DFT results

Formula	Symmetry	Case	Theory	Remark	Result	measured
In2AlAs2Sb	Imm2	Pb substituting for In (next to 4 As), 1 in 10	DFT (PBE)	doubtful: it includes the strain energy of another functional's geometry	substitutional energy 0.86 eV	-
ScSbSeTe2	R3m	sheet, 1 layer	r²SCAN+D3(BJ)	doubtful	valence band maximum below the vacuum level 5.25 eV	-
TiSiO4	C2	-	PET-OMat-S (machine-learned potential)	-	cell volume per atom 20.9 Å³ per atom	-
HfZrTi$_{2}$S$_{8}$	P3m1, no. 156	neutral vacant Ti site (VTi) (site 2 of 2), 36-atom cell	PBE+D3(BJ)	-	average outward breathing displacement of the defect's nearest neighbours -0.194 Å; greatest distance moved by any host atom 0.859 Å	-
NiAgIn$_{3}$	P3m1, no. 156	-	MACE-MPA-0 (machine-learned potential)	-	heat of formation -0.05 eV per atom	-
ScAlO3	C2/m	(001) surface, 19.2 Å film	RPBE	doubtful: it includes the strain energy of another functional's geometry	surface energy per unit area 0.89 J m-2	-
K$_{2}$PtSi$_{2}$	P$\bar{3}$m1, no. 164	-	HSE06 hybrid DFT	doubtful: the step to a band edge, which was taken from another method's bands, may not hold here	calculated E$_{g}$ (direct) 0.312 eV	-
monoclinic InGaAl2Sb4	Cm	(010) face, 4.4 Å thin film	DFT (PBEsol)	-	surface energy per unit area 0.47 J m-2	-
Ti$_{6}$SeS$_{5}$	P$\bar{6}$m2, no. 187	neutral N interstitial defect (N$_{\mathrm{i}}$), 36-atom cell	DFT (PBE)	-	density of states within about 0.4 eV of the Fermi energy 0.589 states/eV per atom	-
ScInAlBP$_{4}$	Cm, no. 8	-	DFT (PBEsol)	-	compression modulus 78 GPa	-
HfZrGeSiO$_{8}$	I$\bar{4}$, no. 82	-	AM05	-	conduction-band effective mass 1.42 mₑ	-
HfWN$_{2}$	P$\bar{6}$m2, no. 187	-	DFT (PBE)	-	density of states within about 0.2 eV of the Fermi energy 0.168 states/eV per atom; mean Fermi velocity ⟨v$_{F}$⟩ 2.723 10⁵ m/s	-
sodium sulfate-V	-	-	MACE-MPA-0 (machine-learned potential)	-	cell volume per atom 13.3 Å³ per atom	volume = 12.67 Å³/atom (diffraction)
(100) Mn$_{2}$HgS$_{3}$ surface	Imm2, no. 44	4.1 Å film	revPBE	-	net magnetic moment μ 1.67 Bohr magnetons per atom	-
rock-salt CsBr	Fm-3m	(001) surface, 10.8 Å film	revPBE+D3(BJ)	-	valence band maximum below the vacuum level 5.54 eV	CsBr (Pm-3m): ionisation energy = 7.29 eV (photoelectric threshold)
MgAl$_{2}$HfO$_{6}$	Imm2, no. 44	Bi atom occupying a Mg lattice site (BiMg), 1 in 4	DFT (PBE)	-	total spin moment m$_{s}$ of the cell 1 μB; maximum site-projected spin moment 0.215 μB	-
(110) InGaAlP$_{3}$ surface	C222$_{1}$, no. 20	5.3 Å film	r2SCAN meta-GGA	-	conduction band minimum below the vacuum level 3.42 eV	-
(0001) ilmenite-type zinc metatitanate surface	-	13.8 Å film	HSEsol	-	calculated band gap 4.80 eV	bulk ZnTiO3 (R-3): band gap = 3.06 eV
ordered In$_{0.5}$Al$_{0.5}$P	P$\bar{4}$m2, no. 115	-	HSE06@PBE	-	calculated E$_{g}$ (direct) 2.136 eV	In0.5Al0.5P (alloy, F-43m): smallest direct gap = 2.61 eV (film, 6e+17 carriers per cm³, p-type cladding layer in laser structure, photoreflectance)
(001) fcc titanium surface	-	12.3 Å film	DFT (PBE)	-	work function Φ 4.02 eV	Ti (P63/mmc): work function = 4.33 eV (approximate)
Ba3SrNb2O9	P-3m1	N substituting for O (6-fold site), 1 in 18	DFT (PBEsol)	doubtful	maximum site-projected spin moment 0.599 μB	-
(010) m-hafnium oxide surface	-	7.8 Å film	HSE06@PBE	-	valence band maximum below the vacuum level 5.00 eV	-
(110) NaAgO surface	F$\bar{4}$3m, no. 216	10.1 Å film	RPBE	doubtful: it includes the strain energy of another functional's geometry	surface energy per unit area 0.22 J m-2	-
ruthenium diboride	Pmmn, no. 59	-	r2SCAN meta-GGA	-	density of states within about 0.4 eV of the Fermi energy 0.218 states/eV per atom	-
Li2AgIn	F-43m	neutral Ag vacancy, 32-atom cell, from the pure elements	DFT (PBEsol)	-	formation enthalpy 1.24 eV	-
Nb$_{3}$Mo$_{4}$	C2/m, no. 12	-	PBE+rVV10L	-	density of states within about 0.2 eV of the Fermi energy 0.536 states/eV per atom	-
GaS	R-3m	under +2.4% of biaxial strain in the (0001) plane	r²SCAN+D4	-	calculated largest spacing between adjacent energy levels near the Fermi level 1.266 eV; calculated E$_{gap}$ (HOMO-LUMO) 1.266 eV	GaS (3-layer polytype, R-3m): band gap = 2.55 eV (film, room-temperature photoluminescence)
HfZr3O8	Immm	Pd substituting for Zr (site 1 of 2), 1 in 6	vdW-DF-cx	doubtful: it includes the strain energy of another functional's geometry	substitutional energy 10.05 eV	-
MoNi	P4/mmm, no. 123	-	DFT (PBEsol)	-	density of states within about 0.2 eV of the Fermi energy 1.045 states/eV per atom; mean Fermi velocity ⟨v$_{F}$⟩ 3.982 10⁵ m/s; Hill shear modulus 101.6 GPa; modulus of elasticity (Hill average) 269.9 GPa; single-crystal elastic constant C11 462.6 GPa; single-crystal elastic constant C12 113.5 GPa	-
BaPbHf$_{2}$O$_{6}$	P4/mmm, no. 123	-	DFT (PBEsol)	doubtful	directional harmonic mean hole mass ⟨1/m$_{h}$*⟩⁻¹ 0.558 mₑ	-
(001) ordered PdTe$_{0.5}$S$_{1.5}$ surface	P2$_{1}$, no. 4	12.4 Å film	r2SCAN meta-GGA	doubtful: the cells may differ in a second way, such as a distortion that only some of them made, so their differences needn't come from the stated change	density of states within about 0.2 eV of the Fermi energy 0.257 states/eV per atom	-
(110) vacancy-ordered double perovskite cesium hexachlorostannate surface	Fm$\bar{3}$m, no. 225	14.6 Å film	vdW-DF-cx	doubtful: it includes the strain energy of another functional's geometry	surface energy per unit area 0.23 J m-2	-